Simulation summary

| Crystal | Space group | Case | experimental value | Functional | Result |
|---|---|---|---|---|---|
| Pt(CH5N)2(C5H6ON3)2·4H2O | #2 | - | - | r2SCAN+rVV10 | shear modulus G 9 GPa; E 24 GPa |
| ilmenite-type MnGeO3 | #148 | - | - | r2SCAN+U | lowest E_f (antisite pair) 3.22 eV |
| WC-type CrC | #187 | (21-31) slab, ISPIN = 1 | - | r2SCAN meta-GGA | surface formation energy 3.51 J/m² |
| TaSn2 | Fddd | - | - | DFT-LDA | calculated band-gap energy 0.00 eV |
| Sr2CuF6 | #64 | - | volume = 14.88 Å³/atom (diffraction) | r2SCAN+rVV10 | volume 14.7 A^3/atom |
| KTiIO6 | #149 | (11-22) slab | - | r2SCAN meta-GGA | surface formation energy 0.56 J/m² |
| CaNiIrSi2 | #119 | - | - | r2SCAN meta-GGA | volume 15.9 A^3/atom |
| AuInO2 | #194 | (10-10) slab | - | r2SCAN meta-GGA | surface formation energy 0.82 J/m² |
| HgZn3S4 | #121 | - | - | the study of doping limits (r2SCAN+rVV10, against HSE06's band edges) | lowest Fermi level attainable by p-type doping, referenced to the VBM -0.21 eV; n-type dopability limit below the conduction-band minimum (CBM) 0.29 eV; minimum of the electron and hole doping limits -0.21 eV |
| CaZnSi | #194 | - | - | r2SCAN+rVV10 | shear modulus G 50 GPa; E 119 GPa |
| TlBiSe2 | #166 | - | - | HSE06 hybrid DFT | calculated minimum direct band gap 0.60 eV; calculated electronic band gap E_g with SOC included 0.00 eV |
| Fe3Al2Si4 | Cmcm | pair: Al Si | - | PET-OMATPES, in a cluster expansion on structures that the potential relaxed and DFT didn't | order–disorder temperature T_OD from a cluster expansion (CE) of ML-potential energies 1500 K; fraction of antisite defects at 1000 K (ML potential cluster expansion) 14.3 %; chemical ordering energy from a cluster expansion fitted to a machine-learning potential 65 meV/atom |
| CdAu4Ge2S7 | Cc | - | - | HSE06 hybrid DFT | enthalpy of formation -0.23 eV/atom |
| AlTaO4 | C2/m | interstitial F | - | the study of a defect (r2SCAN, against HSE06's band edges) | formation energy of the defect with the Fermi level at mid-gap, under growth conditions that favour it 1.24 eV; F_i formation energy (E_F at midgap, elemental F reference) -1.67 eV |
| Ca6Mg2Cd | P-62m | - | - | r2SCAN+rVV10 | net magnetization 0.03 Bohr magnetons per atom |
| CdZn3Se4 | #215 | - | - | r2SCAN+rVV10 | enthalpy of formation -0.79 eV/atom |